Computed values

[MACE-MPA-0 (machine-learned potential)] LaMnTiPb2 (I-4m2, #119) (remark: not the ground state): elastic stiffness c44 = 16.43 GPa, Poisson's ratio (Hill) = 0.381, v_L (polycrystal) = 3.054 km/s, transverse acoustic velocity v_T in polycrystalline form = 1.337 km/s, θ_D from the mean sound velocity = 152.9 K
[PET-MAD-S 1.6 (machine-learned potential)] BaCaZn2 (R3m): elastic stiffness c44 = 7.67 GPa, Poisson's ratio (Hill) = 0.316, v_L (polycrystal) = 2.692 km/s, transverse acoustic velocity v_T in polycrystalline form = 1.397 km/s, θ_D from the mean sound velocity = 143.8 K
[PET-OMAD-S (machine-learned potential)] In2GaBP4 (I-42m, #121): elastic stiffness c44 = 54.18 GPa, Poisson's ratio (Hill) = 0.284, Vickers hardness H_V from an empirical formula = 6.336 GPa, v_L (polycrystal) = 5.547 km/s, transverse acoustic velocity v_T in polycrystalline form = 3.047 km/s, θ_D from the mean sound velocity = 372.9 K
[MACE-MPA-0 (machine-learned potential)] CaNi2AlAs (I-4m2, #119): elastic stiffness c44 = 45.14 GPa, Poisson's ratio (Hill) = 0.316, v_L (polycrystal) = 4.880 km/s, transverse acoustic velocity v_T in polycrystalline form = 2.534 km/s, θ_D from the mean sound velocity = 329.8 K
[EAM (force field)] Ti4CoCu3 (I4mm, #107): elastic stiffness c44 = 75.94 GPa, Poisson's ratio (Hill) = 0.371, v_L (polycrystal) = 4.978 km/s, transverse acoustic velocity v_T in polycrystalline form = 2.254 km/s, θ_D from the mean sound velocity = 309.1 K
[DFT (r2SCAN)] Mg4LaGe3 (P4/mmm, #123): elastic stiffness c44 = 26.45 GPa, Poisson's ratio (Hill) = 0.261, v_L (polycrystal) = 4.994 km/s, transverse acoustic velocity v_T in polycrystalline form = 2.841 km/s, θ_D from the mean sound velocity = 335.6 K
[HISS] TiAg2Al (Fm-3m): elastic stiffness c44 = 71.55 GPa, Poisson's ratio (Hill) = 0.387
[MACE-MPA-0 (machine-learned potential)] Sc4AlN5 (I4/m, #87): elastic stiffness c44 = 169.3 GPa, Poisson's ratio (Hill) = 0.215, v_L (polycrystal) = 9.912 km/s, transverse acoustic velocity v_T in polycrystalline form = 5.972 km/s, θ_D from the mean sound velocity = 886.8 K
[PET-MAD-S 1.6 (machine-learned potential)] TaHf6 (I4/mmm, #139): elastic stiffness c44 = 66.88 GPa, Poisson's ratio (Hill) = 0.323, v_L (polycrystal) = 3.087 km/s, transverse acoustic velocity v_T in polycrystalline form = 1.580 km/s, θ_D from the mean sound velocity = 188.8 K
[DFT (r2SCAN)] PdAgZnTl (F-43m, #216): elastic stiffness c44 = 11.28 GPa, Poisson's ratio (Hill) = 0.477
[GFN1-xTB (tight binding)] GaAs (P63/mmc): elastic stiffness c44 = 15.96 GPa, Poisson's ratio (Hill) = 0.377, v_L (polycrystal) = 3.823 km/s, transverse acoustic velocity v_T in polycrystalline form = 1.698 km/s, θ_D from the mean sound velocity = 210.9 K [measured: GaAs (F-43m): Poisson's ratio = 0.244 (isotropic average of measured elastic constants), longitudinal speed of sound = 5.15 km/s (acoustic velocity for backward Brillouin scattering), transverse speed of sound = 3.35 km/s (300 K); GaAs (cubic, F-43m): Debye temperature = 344 K]
[SevenNet-0 (machine-learned potential)] HgBiP (R3m, #160) (remark: doubtful: it relaxed to a cell whose proportions differ from the given one's by over 8%): elastic stiffness c44 = 1.28 GPa, Poisson's ratio (Hill) = 0.420, v_L (polycrystal) = 1.881 km/s, transverse acoustic velocity v_T in polycrystalline form = 0.699 km/s, θ_D from the mean sound velocity = 76.57 K
[SevenNet-0+D3(BJ) (machine-learned potential)] SrLi2Se2 (I41/amd): elastic stiffness c44 = 8.16 GPa, Poisson's ratio (Hill) = 0.316, v_L (polycrystal) = 4.033 km/s, transverse acoustic velocity v_T in polycrystalline form = 2.090 km/s, θ_D from the mean sound velocity = 240.0 K
[PET-MAD-S 1.6+D3(BJ) (machine-learned potential)] BeZn3S2Se2 (R3m, #160): elastic stiffness c44 = 32.43 GPa, Poisson's ratio (Hill) = 0.286, v_L (polycrystal) = 5.177 km/s, transverse acoustic velocity v_T in polycrystalline form = 2.836 km/s, θ_D from the mean sound velocity = 350.2 K
[MACE-MPA-0+D3(BJ) (machine-learned potential)] Cd2AlIn3S8 (R-3m, #166): elastic stiffness c44 = 18.88 GPa, Poisson's ratio (Hill) = 0.367, v_L (polycrystal) = 4.732 km/s, transverse acoustic velocity v_T in polycrystalline form = 2.167 km/s, θ_D from the mean sound velocity = 259.7 K
[Stillinger-Weber (force field)] Zn3Hg2SeTe4 (R3m, #160): elastic stiffness c44 = 17.25 GPa, Poisson's ratio (Hill) = 0.340, v_L (polycrystal) = 3.282 km/s, transverse acoustic velocity v_T in polycrystalline form = 1.618 km/s, θ_D from the mean sound velocity = 175.8 K